| Compound | Space group | System | Method | Remark | Result | observed |
|---|---|---|---|---|---|---|
| tetragonal uranium boride UB₄ | P4/mbm, tetragonal | - | PBE+D3 | in its own antiferromagnetic order | net spin moment 0.00 Bohr magnetons per atom | - |
| orthorhombic ScGdO₃ | - | - | BLYP | in its own antiferromagnetic order | net spin moment 0.00 Bohr magnetons per atom | - |
| orthorhombic PdI₂O₆ | Pbca, orthorhombic | - | LAK | - | formation energy -0.42 eV per atom | - |
| hcp Hf | P63/mmc | - | r2SCAN | - | atomic volume 22.4 Å³ per atom | volume 22.38 Å³/atom (diffraction) |
| orthorhombic samarium bismuth tungsten oxide SmBiW₂O₉ | Pnma, orthorhombic | - | r2SCAN | 4f levels left out | calculated E_g (direct) 3.64 eV | - |
| monoclinic BiCsGeS₄ | P2₁/c, monoclinic | - | r2SCAN0 | - | calculated energy band gap 3.80 eV | BiCsGeS4 (monoclinic): band gap 2.28 eV |
| orthorhombic ScLaO₃ | - | - | r2SCAN0 | - | calculated energy band gap 7.03 eV | band gap 6.0 eV (onset of optical conductivity) |
| wolframite-type WZnO₄ | - | r2SCAN-optimized structure | CAM-B3LYP | - | calculated energy band gap 7.49 eV | - |
| zinc-blende AlP | F-43m | - | HSE06+D3 | - | characteristic Debye temperature Θ 564 K | Debye temperature 687 K (300 K) |
| α-Mg | - | - | revPBE+D3 | - | polycrystalline shear modulus G 23.7 GPa; Young's modulus (isotropic average) 59.8 GPa; Poisson's ratio of a randomly oriented polycrystal 0.260; stiffness matrix element C11 73.2 GPa; stiffness matrix element C12 31.2 GPa; stiffness matrix element C13 21.1 GPa | shear modulus 17 GPa (298 K, annealed), Young's modulus 45 GPa (hcp, 298 K), Poisson's ratio 0.291 (A3, 298 K), C11 58.6 GPa (single crystal), C12 26.12 GPa (hexagonal, single crystal, 298 K), C13 21.7 GPa (hexagonal, single crystal, 293 K, ultrasonic) |
| orthorhombic GdPd intermetallic | Cmcm, orthorhombic | - | vdW-DF-cx | in its own antiferromagnetic order | net spin moment 0.00 Bohr magnetons per atom | - |
| C15 Pt₂Tm | - | - | r2SCAN | - | lattice constant a 7.585 angstrom | a = 7.556 Å (diffraction) |
| orthorhombic chromium carbide Cr₇C₃ | Pnma, orthorhombic | - | optB88-vdW | - | spin contribution to the Cr magnetic moment 0.00 μB | - |
| Li(H2SeO3)(HSeO3) | Pc | on the r2SCAN structure | QSGW with the vertex | - | calculated energy band gap 8.03 eV | optical gap 4.9 eV (single crystal, 298 K, approximate value, optical absorption edge) |
| bcc Cs | - | - | HSEsol | - | lattice constant a 6.127 angstrom | a = 6.05 Å (bcc) |
| TeCl4 | C2/c | - | r2SCAN | - | binding energy per atom relative to free atoms 2.23 eV per atom | cohesive energy 2.11 eV per atom (heats of formation) |